Benchmark for orthorhombic Cu4O(AsO4)2

Volume. Calculations give 12.19 Å³/atom with DFT (r2SCAN) and 12.24 Å³/atom with r2SCAN+U. In the lab it is 12.16 Å³/atom (diffraction).